* L10 NiFe (P4/mmm): PET-OMat-S (machine-learned potential) lowest ω_opt(Γ) (< 0 if imaginary) 203.3 cm⁻¹
* Al3As2Sb (Imm2, No. 44): PET-OMAD-S (machine-learned potential) lowest ω_opt(Γ) (< 0 if imaginary) 73.93 cm⁻¹
* lanthanum yttriate (LaYO3) (P3m1, No. 156), using the LaScO3 cell parameters: SevenNet-l3i5 (machine-learned potential) lowest ω_opt(Γ) (< 0 if imaginary) 118.0 cm⁻¹
* In3AsSb2 (Imm2, No. 44), uniaxial [100] strain of +0.75%: MACE-MPA-0 (machine-learned potential) lowest ω_opt(Γ) (< 0 if imaginary) 46.28 cm⁻¹
* wurtzite aluminium arsenide (P6_3mc, No. 186), +3% biaxial strain parallel to (0001): GFN1-xTB (tight binding) lowest ω_opt(Γ) (< 0 if imaginary) 44.68 cm⁻¹
* ordered Cd0.5Zn0.5Se (R3m, No. 160): SevenNet-l3i5 (machine-learned potential) lowest ω_opt(Γ) (< 0 if imaginary) 41.25 cm⁻¹
* scandium orthoaluminate (ScAlO3) (R3c, No. 161): SevenNet-0 (machine-learned potential) lowest ω_opt(Γ) (< 0 if imaginary) 227.4 cm⁻¹
* WMo3S8 (Imm2): PET-OMat-S+D3(BJ) (machine-learned potential) lowest ω_opt(Γ) (< 0 if imaginary) 26.42 cm⁻¹
* ordered Hf0.5Zr0.5N (P4/mmm, No. 123), uniaxial [100] strain of -1%: SevenNet-0 (machine-learned potential) lowest ω_opt(Γ) (< 0 if imaginary) -56.45 cm⁻¹
* GaSBr, nanosheet: PET-MAD-S 1.6 (machine-learned potential) lowest ω_opt(Γ) (< 0 if imaginary) 47.04 cm⁻¹
* YSc4N5 (R-3m, No. 166): PBEsol lowest ω_opt(Γ) (< 0 if imaginary) 115.8 cm⁻¹
* SnCdZn2O4 (Pm, No. 6): MACE-MPA-0 (machine-learned potential) lowest ω_opt(Γ) (< 0 if imaginary) 57.50 cm⁻¹
* lead(II) zirconate (PbZrO3) (Amm2, No. 38), uniaxial [010] strain of -1.5%: PET-OMat-S (machine-learned potential) lowest ω_opt(Γ) (< 0 if imaginary) -68.11 cm⁻¹
* InBC (P-6m2, No. 187): PBE lowest ω_opt(Γ) (< 0 if imaginary) -114.2 cm⁻¹
* cubic perovskite rubidium trifluorozincate (Pm-3m, No. 221), applied [110]–[001] shear of +1.5%: PBEsol lowest ω_opt(Γ) (< 0 if imaginary) 113.5 cm⁻¹, mean clamped-ion dielectric constant 2.545, polarization-averaged long-wavelength refractive index 1.595 [measured: unstrained RbZnF3 (Pm-3m): refractive index 1.508 (powder, at 589 nm, grain immersion)]
* CoAl2 (Cmmm, No. 65): LDA lowest ω_opt(Γ) (< 0 if imaginary) -109.9 cm⁻¹
* CeOTe (F-43m, No. 216): SevenNet-0 (machine-learned potential) lowest ω_opt(Γ) (< 0 if imaginary) -200.6 cm⁻¹
* Ga3AlAs4 (I-42m): rev-vdW-DF2 lowest ω_opt(Γ) (< 0 if imaginary) 76.36 cm⁻¹
* spinel cobaltosic oxide, +3% biaxial strain parallel to (001): CHGNet 0.3.0 (machine-learned potential) lowest ω_opt(Γ) (< 0 if imaginary) 96.88 cm⁻¹
* Ni10Zn3Si3 (Amm2, No. 38): MACE-MPA-0 (machine-learned potential) lowest ω_opt(Γ) (< 0 if imaginary) 72.16 cm⁻¹
* AgCuCl2 (P3m1, No. 156), P = 6 GPa: GFN1-xTB (tight binding) lowest ω_opt(Γ) (< 0 if imaginary) 20.15 cm⁻¹
* HfTiS2Se2 (C2, No. 5): PBEsol lowest ω_opt(Γ) (< 0 if imaginary) 45.79 cm⁻¹, mean clamped-ion dielectric constant 7.064, polarization-averaged long-wavelength refractive index 2.658
* ordered GaTe0.5Se0.5 (R3m, No. 160), -2.4% biaxial strain parallel to (0001): rev-vdW-DF2 lowest ω_opt(Γ) (< 0 if imaginary) 50.45 cm⁻¹
* caesium peroxide (CsO) (P-62m, No. 189): PBEsol lowest ω_opt(Γ) (< 0 if imaginary) 41.06 cm⁻¹, mean clamped-ion dielectric constant 3.412, polarization-averaged long-wavelength refractive index 1.847
* AuSn2 (Fm-3m, No. 225): LDA lowest ω_opt(Γ) (< 0 if imaginary) 108.4 cm⁻¹
* InGaSeTe (P-6m2, No. 187), P = 2 GPa: PBE+D3(BJ) lowest ω_opt(Γ) (< 0 if imaginary) 25.13 cm⁻¹
* wurtzite InN (P63mc): SevenNet-l3i5+D3(BJ) (machine-learned potential) lowest ω_opt(Γ) (< 0 if imaginary) 84.71 cm⁻¹
* ordered Ga0.5Al0.5P (R3m, No. 160), P = 1.5 GPa: PBEsol lowest ω_opt(Γ) (< 0 if imaginary) 86.12 cm⁻¹
* Hf2Mo3N5 (I4/mmm, No. 139): MACE-MPA-0 (machine-learned potential) lowest ω_opt(Γ) (< 0 if imaginary) -31.64 cm⁻¹
* w-aluminium nitride, uniaxial [0001] strain of +0.8%: PBE lowest ω_opt(Γ) (< 0 if imaginary) 233.2 cm⁻¹
* Co2OS (P-6m2, No. 187), P = 5 GPa: BLYP lowest ω_opt(Γ) (< 0 if imaginary) 137.3 cm⁻¹
* diantimony tritelluride (Sb2Te3) (R-3m, No. 166), P = 6 GPa: CHGNet 0.3.0+D3(BJ) (machine-learned potential) (remark: doubtful: it relaxed to a cell whose proportions differ from the given one's by over 8%) lowest ω_opt(Γ) (< 0 if imaginary) 30.06 cm⁻¹